Simulation summary

compound & symmetry & functional & result & lab value \\
\hline
Cl1 Re3 Se4 & No. 2 & HSE06 & theoretical smallest valence-to-conduction band separation at the same k-point 1.91 eV; theoretical Eg (with SOC) 1.61 eV & band gap 1.58 eV (scanning tunnelling spectroscopy) \\
CoAl(B3O7)(OH) & Pna21 & HSE06 & theoretical smallest valence-to-conduction band separation at the same k-point 3.70 eV & - \\
SbTeBr & Pnma & HSE06 & theoretical smallest valence-to-conduction band separation at the same k-point 1.59 eV & - \\
FeCrO3 & C2/m & HSE06 & theoretical smallest valence-to-conduction band separation at the same k-point 3.65 eV; ρ 4.82 g/cm3; energy relative to competing phases 20 meV/atom & FeCrO3 (alloy, R-3c): band gap 1.67 eV (diffuse reflectance at room temperature); FeCrO3 (R-3c): density 5 g/cm³ \\
BaZr(BO3)2 & R-3c & r²SCAN & theoretical smallest valence-to-conduction band separation at the same k-point 4.85 eV & - \\
F1 Fe1 Mo1 O4 & No. 15 & HSE06 & theoretical smallest valence-to-conduction band separation at the same k-point 3.87 eV; theoretical Eg (with SOC) 3.83 eV & - \\
Ca1 F8 Li2 Pa1 & No. 82 & HSE06 & theoretical smallest valence-to-conduction band separation at the same k-point 3.36 eV & - \\
Ga2 Mo1 O6 & No. 136 & r2SCAN+U & theoretical smallest valence-to-conduction band separation at the same k-point 1.26 eV & - \\
O7 S1 Sc1 Ta1 & No. 1 & r2SCAN+rVV10 & theoretical smallest valence-to-conduction band separation at the same k-point 4.27 eV & - \\
kesterite Cu2ZnSiS4 & No. 82 & HSE06 & theoretical smallest valence-to-conduction band separation at the same k-point 2.99 eV & Cu2ZnSiS4 (wurtz-stannite, Pmn21): smallest direct gap 3.48 eV (single crystal, E parallel to c, extrapolated to 0 K, piezoreflectance) \\
O5 Pt1 Se1 & No. 143 & r2SCAN+rVV10 & theoretical smallest valence-to-conduction band separation at the same k-point 1.77 eV & - \\
S5 Sn1 V1 Y1 & No. 11 & r2SCAN+rVV10 & theoretical smallest valence-to-conduction band separation at the same k-point 0.08 eV & - \\
In2 Sn1 Te1 & No. 122 & HSE06 & theoretical smallest valence-to-conduction band separation at the same k-point 0.32 eV; theoretical Eg (with SOC) 0.12 eV & - \\
F2 O2 Te1 & No. 109 & HSE06 & theoretical smallest valence-to-conduction band separation at the same k-point 2.76 eV; theoretical Eg (with SOC) 2.76 eV & - \\
C1 N4 Zr2 & No. 71 & r²SCAN & theoretical smallest valence-to-conduction band separation at the same k-point 2.26 eV & - \\
Cu1 Mg2 Ni1 O4 & No. 140 & r2SCAN+U & theoretical smallest valence-to-conduction band separation at the same k-point 0.66 eV & - \\
Al1 Li1 Mo4 O8 & No. 186 & r2SCAN+U & theoretical smallest valence-to-conduction band separation at the same k-point 2.97 eV & - \\
F1 Lu1 Mo1 O4 & No. 14 & HSE06 & theoretical smallest valence-to-conduction band separation at the same k-point 5.53 eV; ρ 6.19 g/cm3; energy relative to competing phases 35 meV/atom & - \\
α-As2Te3 & - & r2SCAN+rVV10 & theoretical smallest valence-to-conduction band separation at the same k-point 0.63 eV & band gap 0.46 eV (alpha, monoclinic) \\
Co1 O2 Sr1 & No. 29 & HSE06 & theoretical smallest valence-to-conduction band separation at the same k-point 2.87 eV & - \\
Ge1 O5 Si1 Zn1 & No. 13 & r²SCAN & theoretical smallest valence-to-conduction band separation at the same k-point 4.22 eV & - \\
As2 Se1 Zn4 & No. 123 & r2SCAN+rVV10 & theoretical smallest valence-to-conduction band separation at the same k-point 1.06 eV & - \\
YCo2GaO5 & P63/mmc & HSE06 & theoretical smallest valence-to-conduction band separation at the same k-point 3.03 eV & - \\
As1 Cu1 Li2 S4 & No. 82 & HSE06 & theoretical smallest valence-to-conduction band separation at the same k-point 2.52 eV & - \\